Calculated properties

crystal & symmetry & system & experiment & functional & volume per atom [A^3/atom] \\
\hline
ScSbSeTe2 & R3m & -1% biaxial strain in the (0001) plane & - & LDA & 27.2 \\
Al4Sb3As & P-43m & - & - & SevenNet-0 (machine-learned potential) & 28.4 \\
ZnSc2O4 & Fd-3m & +1% biaxial strain in the (001) plane & - & PET-OMAD-S (machine-learned potential) & 11.9 \\
ThRu2Si2 & I4/mmm & - & - & r2SCAN & 17.3 \\
Rh6PbGe & P-6m2 & -1.2% biaxial strain parallel to (0001) & - & PBE & 15.0 \\
CaSc2NbO6 & R32 & pressure: 9 GPa & - & PBE & 11.9 \\
tin triphosphide & R-3m & pressure: 8 GPa & SnP3 (R-3m) at ambient pressure: volume = 20.65 Å³/atom (diffraction) & PBE & 18.6 \\
Ti4VN5 & R-3m & - & - & MACE-MPA-0 (machine-learned potential) & 9.3 \\